DFT results

Calculations on a (10-10) film of ZnTe (about 11 Å thick, with Se for the outermost Te) with DFT-PBE yield an ionization energy of 5.5 eV.

Calculations on monoclinic cadmium zinc mercury telluride Cd2ZnHgTe4 in #8 with DFT-PBEsol yield a mean interatomic distance between mercury and its 4 nearest neighbouring atoms of 2.802 Å and a mean interatomic distance between zinc and its 4 nearest neighbouring atoms of 2.658 Å.

Calculations on the (111) face of fluorite CdF2 in #225 (slab thickness = 9.3 Å) with WC yield an electron affinity χ of 5.1 eV. As measured, CdF2 (fluorite, Fm-3m) has an electron affinity of 4 eV (single crystal, photoemission yield).

Calculations on neutral antisite Ge on the Te sublattice (Ge_Te) (next to 3 Bi and 3 Sb) in a sheet of GeBiSbTe4 (28 atoms/cell) with BLYP (remark: doubtful) yield a vacuum work function of 4.5 eV.

With HSE06+D3(BJ), we obtain for VNbO4 in Imm2 a magnetization M of 0.3 μB per atom.

With DFT-r2SCAN, we obtain for cubic cesium rhenium chloride Cs2ReCl6 in #225 a highest spin moment of any atom of 2.485 μB.

Calculations on a freestanding sheet of H3OCl with DFT-PBE yield an electron affinity χ of 2.0 eV.

With PET-MAD-S 1.6 (machine-learned potential), we obtain for monoclinic In2Ga2AsN3 in #6 a ΔEf of -0.1 eV per atom.

Calculations on a (001) film of MgCuAl2 (about 11 Å thick, with Ga for the outermost Al) with DFT-PBEsol yield a vacuum work function of 4.5 eV.

Calculations on the (110) face of orthorhombic Nb2RhGa intermetallic in #47 (slab thickness = 9.3 Å) with PW91 (remark: doubtful: it includes the strain energy of another functional's geometry) yield a surface energy σ of 1.6 J/m².

With HSE06@PBE, we obtain for a freestanding sheet of 2H-MoTe2 (2-layer slab) a theoretical direct band gap of 1.577 eV. Experimentally, bulk MoTe2 (P63/mmc) has a smallest direct gap of 1.06 eV (spectroscopic ellipsometry).

Calculations on a freestanding sheet of rhombohedral indium gallium selenide InGaSe3 in #160 (2-layer slab) with DFT (LDA) (remark: doubtful) yield a vacuum work function of 6.2 eV.